{"formula": "TiPdCuIn", "sg": "F-43m", "xc": "DFT (r2SCAN)", "ΔHf [eV atom⁻¹]": -0.41}
{"formula": "TaW2CN2", "sg": "Amm2", "xc": "hybrid DFT (HSE06)", "theoretical electronic band gap [eV]": 0.00}
{"formula": "Ta3Nb4", "sg": "I4/mmm", "xc": "DFT (r2SCAN)", "ΔHf [eV atom⁻¹]": 0.00}
{"formula": "Ge5SiC2", "sg": "R3m", "xc": "DFT (LDA)", "ΔHf [eV atom⁻¹]": 0.53}
{"formula": "AgCuZnSiSe4", "sg": "I-4", "xc": "HSE03+SOC", "theoretical electronic band gap [eV]": 1.17}
{"formula": "Br", "sg": "Fmmm", "case": "at 2 GPa", "xc": "r2SCAN+D3(BJ)", "remark": "doubtful", "length of lattice vector a [Å]": 3.849}
{"formula": "SnO2", "sg": "Pbca", "case": "+1% biaxial strain in the (001) plane", "xc": "hybrid DFT (HSE06)", "theoretical electronic band gap [eV]": 2.43, "experimental value": "unstrained SnO2 (phase not stated): band gap = 3.6 eV (bulk, approximate)"}
{"formula": "H2HgNCl", "sg": "Pmma", "case": "-0.5% uniaxial strain along [010]", "xc": "MACE-MPA-0+D3(BJ) (machine-learned potential)", "minimum optical phonon frequency ω_min at the Γ point (imaginary modes negative) [cm-1]": 39.93}
{"formula": "Zr2CuPdAl2", "sg": "C2/m", "xc": "HISS", "theoretical electronic band gap [eV]": 0.00}
{"formula": "HfZrMoIr", "sg": "P4mm", "xc": "hybrid DFT (HSE06)", "minimum optical phonon frequency ω_min at the Γ point (imaginary modes negative) [cm-1]": 96.44}
{"formula": "BaCa2O3", "sg": "Immm", "xc": "DFT (r2SCAN)", "ΔHf [eV atom⁻¹]": -2.96}
{"formula": "Ga3AlN4", "sg": "P3m1", "case": "+2.4% biaxial strain in the (0001) plane", "xc": "DFT (LDA)", "theoretical smallest valence-to-conduction band gap at the same k-point [eV]": 2.264, "experimental value": "Ga3AlN4 (alloy, P63mc): band gap = 3.95 eV (film, 106 nm, 300 K, spectroscopic ellipsometry)"}
{"formula": "K3CuC4N4", "sg": "R3c", "xc": "DFT (r2SCAN)", "ΔHf [eV atom⁻¹]": -0.37}
{"formula": "Sr2AlNbO6", "sg": "Fm-3m", "case": "+3% biaxial strain in the (111) plane", "xc": "LC-ωPBE", "theoretical smallest valence-to-conduction band gap at the same k-point [eV]": 9.808}
{"formula": "NiPd", "sg": "R-3m", "case": "on the lattice of NiCu", "xc": "DFT (r2SCAN)", "D(E) averaged from about 0.2 eV below to about 0.2 eV above EF [states/eV per atom]": 1.005, "⟨vF⟩ [10⁵ m/s]": 3.736, "near-EF spin polarization [%]": -64.78, "max. atomic spin moment ms [μ_B]": 0.852}
{"formula": "Sc2HfIn", "sg": "P4/mmm", "xc": "MACE-MPA-0 (machine-learned potential)", "atomic volume [Å^3/atom]": 22.8}